formula	space group	system	measured	method	remark	result
AlScInYO6	R3, #146	-	-	r2SCAN	-	calculated largest E_g near the Fermi energy 4.109 eV; calculated HOMO-LUMO gap 4.109 eV
InAl3P2As2	Pm	under +2.4% of biaxial strain in the (001) plane ({0001} on the underlying hexagonal axes)	-	LDA	-	calculated largest E_g near the Fermi energy 0.953 eV; calculated HOMO-LUMO gap 0.953 eV
alpha-Si3N4	P31c, #159	-	optical gap = 5.6 eV (powder, diffuse reflectance edge)	BLYP	-	calculated largest E_g near the Fermi energy 4.798 eV; calculated HOMO-LUMO gap 4.798 eV
indium gallium aluminum telluride (InGa2Al3Te6)	-	Cd replacing Ga (Cd_Ga) in a sheet, 1 in 6	-	r2SCAN	-	calculated largest E_g near the Fermi energy 1.404 eV; calculated HOMO-LUMO gap 0.303 eV
magnesium zinc oxide (Mg4ZnO5)	R-3m, #166	Au replacing Zn (Au_Zn), 1 in 4	-	PBEsol	doubtful	calculated largest E_g near the Fermi energy 0.652 eV; calculated HOMO-LUMO gap 0.213 eV
SiGe	P3m1, #156	-	Si0.5Ge0.5 (alloy, amorphous): optical gap = 1.43 eV (film, hydrogenated a-Si,Ge:H, about 50 at.% Ge, magnetron sputtered, Tauc plot)	PBE	-	calculated largest E_g near the Fermi energy 0.520 eV; calculated HOMO-LUMO gap 0.520 eV
NaH	I4/mmm	Sr substituting for Na, under +1% of biaxial strain in the (001) plane, 1 in 16	-	PBEsol	-	calculated largest E_g near the Fermi energy 2.857 eV; calculated HOMO-LUMO gap 0.000 eV
gallium aluminum phosphide (GaAl4P5)	Cm, #8	neutral Ga antisite on the Al site (Ga_Al) (site 4 of 4), 30-atom cell	-	HSE06@PBE	-	calculated largest E_g near the Fermi energy 2.259 eV; calculated HOMO-LUMO gap 2.259 eV
MoWSeTe3	P3m1, #156	neutral Te vacancy (V_Te) (site 1 of 3), 24-atom cell	-	HSE06@PBE	doubtful	calculated largest E_g near the Fermi energy 0.635 eV
Al8As7Bi	Pmm2, #25	Ga replacing Al (Ga_Al) (site 4 of 6), 1 in 16	-	HSE06@PBE	-	calculated largest E_g near the Fermi energy 1.172 eV; calculated HOMO-LUMO gap 1.172 eV
NaBiSeTe	R3m	-	-	PBE	-	calculated largest E_g near the Fermi energy 1.151 eV; calculated HOMO-LUMO gap 1.151 eV
wurtzite CdTe	P63mc, #186	Mn replacing Cd (Mn_Cd), under +1.6% of biaxial strain in the (0001) plane, 25% Mn	CdTe (P63mc): band gap = 1.47 eV (film, UV-Vis absorption)	HSE03	-	calculated largest E_g near the Fermi energy 1.352 eV; calculated HOMO-LUMO gap 1.352 eV; net magnetic moment of the simulation cell (spin only) 5 μB; highest spin moment of any atom 4.494 μB
TiSi3O8	C2/m	-	-	PBE	-	calculated largest E_g near the Fermi energy 1.728 eV; calculated HOMO-LUMO gap 1.728 eV
theta-Al2O3	-	neutral O interstitial (O_i), 30-atom cell	undoped Al2O3 (θ, C2/m): band gap = 7.4 eV	PBEsol	-	calculated largest E_g near the Fermi energy 3.534 eV; calculated HOMO-LUMO gap 3.534 eV
gallium aluminum nitride (GaAl2N3)	P3m1, #156	Sc replacing Al (Sc_Al) (site 4 of 4), 25% Sc	GaAl2N3 (alloy, P63mc): band gap = 4.87 eV (film, optical transmittance and reflectance)	HSE03	-	calculated largest E_g near the Fermi energy 3.757 eV; calculated HOMO-LUMO gap 3.757 eV
indium gallium aluminum nitride (InGa3Al2N6)	Pm, #6	neutral N vacancy (V_N) (site 4 of 6), 24-atom cell	-	PBEsol	-	calculated largest E_g near the Fermi energy 1.241 eV; calculated HOMO-LUMO gap 0.000 eV
magnesium zinc cadmium oxide (Mg3Zn2CdO6)	P31m, #157	Ga replacing Zn (Ga_Zn), 1 in 6	-	PBE+U	-	calculated largest E_g near the Fermi energy 1.640 eV; calculated HOMO-LUMO gap 0.000 eV
normal spinel TiMg2O4	Fd-3m, #227	-	-	r2SCAN	-	calculated largest E_g near the Fermi energy 4.904 eV; calculated HOMO-LUMO gap 4.904 eV
Cs2Na2TeS	P4mm	-	-	HSE06@PBE	-	calculated largest E_g near the Fermi energy 2.815 eV; calculated HOMO-LUMO gap 2.815 eV
magnesium zinc oxide (Mg2ZnO3)	P2/m, #10	Al replacing Zn (Al_Zn), 1 in 8	-	r2SCAN+rVV10	-	calculated largest E_g near the Fermi energy 3.290 eV; calculated HOMO-LUMO gap 0.000 eV
CdSn5S6	Pm	neutral S-on-Sn antisite (site 3 of 5), 24-atom cell	-	r2SCAN+rVV10	-	calculated largest E_g near the Fermi energy 0.608 eV; calculated HOMO-LUMO gap 0.608 eV
Ge3Si3N8	C2	neutral Si vacancy (site 1 of 2), 28-atom cell	-	rSCAN	-	calculated largest E_g near the Fermi energy 1.789 eV; calculated HOMO-LUMO gap 0.533 eV
BiSbSTe2	-	P substituting for Te (next to 2 Bi and 1 Sb) in a sheet, 12.5% P	-	PBEsol	-	calculated largest E_g near the Fermi energy 0.689 eV; calculated HOMO-LUMO gap 0.000 eV
Cu3NbSe4	P-42m	under -3% of biaxial strain in the (001) plane (on the ordered crystal's own axes)	unstrained Cu3NbSe4 (P-43m): band gap = 2.13 eV (optical)	HSE06	-	calculated largest E_g near the Fermi energy 1.947 eV; calculated HOMO-LUMO gap 1.947 eV
indium gallium aluminum arsenide (InGaAl4As6)	P2, #3	neutral Ga interstitial (Ga_i), 24-atom cell	-	r2SCAN	-	calculated largest E_g near the Fermi energy 0.720 eV; calculated HOMO-LUMO gap 0.000 eV
In5P4Sb	I-4m2, #119	Mg replacing In (Mg_In) (site 3 of 3), 10% Mg	-	B3LYP	-	calculated largest E_g near the Fermi energy 0.792 eV; calculated HOMO-LUMO gap 0.000 eV
manganese chromium oxide (MnCr2O4)	F-43m, #216	-	MnCr2O4 (Fd-3m): band gap = 2.5 eV (single crystal, 10 K, optical conductivity onset from reflectivity)	PBEsol	-	calculated largest E_g near the Fermi energy 0.604 eV; calculated HOMO-LUMO gap 0.604 eV
Zn5S4Se	Cm, #8	-	-	PBEsol	-	calculated largest E_g near the Fermi energy 1.802 eV; calculated HOMO-LUMO gap 1.802 eV
rutile-type MgH2	-	-	-	HSE06	-	calculated largest E_g near the Fermi energy 4.877 eV; calculated HOMO-LUMO gap 4.877 eV
SnGe3SSe3	R3m, #160	neutral Sn vacancy (V_Sn), 32-atom cell	-	RPBE	-	calculated largest E_g near the Fermi energy 0.581 eV; calculated HOMO-LUMO gap 0.000 eV
GeSi2N4	P21/m, #11	Ce replacing Si (Ce_Si) (site 1 of 2), 1 in 8	-	HSEsol	-	calculated largest E_g near the Fermi energy 3.226 eV; calculated HOMO-LUMO gap 3.226 eV
mullite-type Al4Bi2O9	-	neutral O vacancy (V_O) (site 3 of 4), 30-atom cell	-	HSE06	-	calculated largest E_g near the Fermi energy 2.330 eV; calculated HOMO-LUMO gap 2.330 eV